tetragonal MgCdPd4Ga2 [#123] by r2SCAN+rVV10 -> mean atomic volume 15.1 Å^3/atom
monoclinic Zr2NbW8 [#12], at a pressure of 6 GPa by PET-OMat-S (machine-learned potential) -> mean atomic volume 16.7 Å^3/atom
trigonal PdNiIn2Bi [#156], biaxial ε∥ = +0.75%, (10-10) plane by r²SCAN -> mean atomic volume 20.8 Å^3/atom
2H-WTe2, under uniaxial strain of +0.75% in the [11-20] direction by rev-vdW-DF2 -> mean atomic volume 25.6 Å^3/atom
monoclinic ZnCdVN3 [#8] by GGA-PBEsol -> mean atomic volume 12.6 Å^3/atom
rhombohedral Mg2HgZnTe4 [#160] by PET-OMat-S (machine-learned potential) -> mean atomic volume 33.8 Å^3/atom
orthorhombic W5CoRu5Pt [#44] by GGA-PBEsol -> mean atomic volume 14.2 Å^3/atom
C18H10I2N2 [P21/c] by HSE06+D3 -> mean atomic volume 11.8 Å^3/atom
rhombohedral Mg3CdHfO6 [#160] by MACE-MPA-0 (machine-learned potential) -> mean atomic volume 13.4 Å^3/atom
monoclinic Ag3Al5 [#8], biaxial ε∥ = +2%, (001) plane by r²SCAN -> mean atomic volume 16.7 Å^3/atom
orthorhombic CuAu3Ag2In4Sn2 [#42] by GGA-PBEsol -> mean atomic volume 21.9 Å^3/atom
33R-SiC, at a pressure of 4 GPa by GGA-PBEsol -> mean atomic volume 10.2 Å^3/atom [observed: SiC (P3m1) at ambient pressure: volume = 10.33 Å³/atom (diffraction)]
monoclinic SbP3Se6 [#11] by PET-OMat-S+D3(BJ) (machine-learned potential) -> mean atomic volume 23.3 Å^3/atom
orthorhombic Bi2Te3 [#43] by PET-OMat-S (machine-learned potential) (remark: doubtful: it relaxed to a cell whose proportions differ from the given one's by over 8%) -> mean atomic volume 39.1 Å^3/atom [observed: Bi2Te3 (R-3m): volume = 33.87 Å³/atom (diffraction)]
orthorhombic LiO2 [#58] by r²SCAN -> mean atomic volume 8.4 Å^3/atom [observed: volume = 9.61 Å³/atom (diffraction)]
LuCu2GeP [I4mm] by GGA-PBEsol -> mean atomic volume 15.1 Å^3/atom
rhombohedral Al5N2PAs2 [#160], R3m atomic arrangement with 40% mixed pairs by GGA-PBEsol -> mean atomic volume 16.9 Å^3/atom
trigonal NaCuFeTeSe [#156] by PET-OMat-S (machine-learned potential) -> mean atomic volume 22.4 Å^3/atom
orthorhombic Au3GeS4 [#31] by GGA-PBEsol -> mean atomic volume 20.8 Å^3/atom
trigonal CdTiTeO6 [#163] by r²SCAN -> mean atomic volume 12.4 Å^3/atom
CsBrF2 [R-3m] by SOGGA -> mean atomic volume 30.6 Å^3/atom
cubic Ru [#223] by HSE -> mean atomic volume 13.6 Å^3/atom [observed: Ru (P63/mmc): volume = 13.55 Å³/atom (diffraction)]
orthorhombic V2NiAl2B2 [#65], biaxial ε∥ = -3%, (001) plane by r²SCAN -> mean atomic volume 10.2 Å^3/atom
cubic Ir7Hg [#225], biaxial ε∥ = -1%, (111) plane by PET-MAD-S 1.6 (machine-learned potential) -> mean atomic volume 14.6 Å^3/atom
tetragonal CrFe2AuN [#123] by GGA-PBEsol -> mean atomic volume 11.3 Å^3/atom
cubic perovskite SrNbO3 [Pm-3m], at 15 GPa by r²SCAN -> mean atomic volume 12.3 Å^3/atom [observed: SrNbO3 (Pnma) at ambient pressure: volume = 13.07 Å³/atom (diffraction)]
MoAu3 [R-3m] by HSEsol -> mean atomic volume 16.4 Å^3/atom
tetragonal Mn2Co2Pd2GaAl [#115] by PET-OMat-S (machine-learned potential) -> mean atomic volume 13.3 Å^3/atom
Co2PdAl4 [Imm2] by GGA-PBEsol -> mean atomic volume 13.1 Å^3/atom
tetragonal CsRbPtH4 [#119], under uniaxial strain of +2% in the [100] direction by HSE -> mean atomic volume 23.3 Å^3/atom
tetragonal NbW4Mo5 [#123] by PET-OMat-S (machine-learned potential) -> mean atomic volume 16.2 Å^3/atom
cubic perovskite PbVO3 by SevenNet-l3i5 (machine-learned potential) -> mean atomic volume 12.2 Å^3/atom [observed: PbVO3 (P4mm): volume = 13.53 Å³/atom (300 K, diffraction)]